We ran r²SCAN+rVV10 on Mo3S2Te4 (P3m1, trigonal) (on the lattice of Sn3S2Te4) and found that its mean distance to the nearest neighbour is 2.683 Å and its mean distance from the Mo site to its 6 nearest neighbours is 2.727 Å.
We ran r2SCAN meta-GGA on ScTaO4 (scandium tantalate) (P21, monoclinic) (+3% shear strain between [100] and [010]) and found that its energy relative to the unstrained cell is 4.463 meV/atom and its shear stress is 4.330 GPa.
When MgGa2SnN4 (Pmm2, orthorhombic) (-1.2% uniaxial strain along [010]) is calculated with DD-RSH-CAM, the computed smallest direct gap is 1.914 eV.
When Co3Pt2 (P-3m1, trigonal) is calculated with DFT-LDA (remark: doubtful: it includes the strain energy of another functional's geometry), the formation energy is 0.28 eV per atom.
When ZrSn2 (P6422, hexagonal) is calculated with MACE-MPA-0 (machine-learned potential), the bulk modulus is 90 GPa.
We ran WC on Nb4MoGa (P4/mcc, tetragonal) and found that its density of states within about 0.4 eV of the Fermi level is 1.107 states/eV per atom.
We ran modified Tersoff (force field) on hexagonal diamond Si (P63/mmc) and found that its volume is 20.0 Å³ per atom. In experiments on Si (Fd-3m), the volume is 20.02 Å³/atom (diffraction).
When Pb4CdSe5 (R-3m, rhombohedral) is calculated with HSE06 hybrid DFT, the computed band gap is 0.89 eV.
We ran HSE06 hybrid DFT on CoNi2Ge (P4/mmm) and found that its density of states within about 0.2 eV of the Fermi level is 0.329 states/eV per atom, its spin polarisation near the Fermi level is -4.39 % and its largest spin moment on one atom is 1.625 μB.
We ran HSE06+D3 on GeCl2Br2 (C2/c) and found that its lattice constant a is 12.17 Å, its lattice constant b is 5.801 Å, its lattice constant c is 11.43 Å, its density is 2.812 g/cm³, its mean distance to the nearest neighbour is 2.179 Å and its β of the conventional cell is 117.3 °.
We ran v2-sregTM on PdTe5 (C2/m, monoclinic) (+1% biaxial strain in the (001) plane) and found that its density of states within about 0.2 eV of the Fermi level is 0.144 states/eV per atom.
When CuHg2AlTe4 (Pmn21, orthorhombic) (-3% uniaxial strain along [100]) is calculated with HSE06 hybrid DFT, the onset of strong absorption (10 per μm) is 2.221 eV, the reflectance at 589 nm is 31.91 %, the refractive index at 589 nm is 3.556, the extinction coefficient at 589 nm is 0.363, the refractive index at 193 nm is 1.849 and the extinction coefficient at 193 nm is 2.300.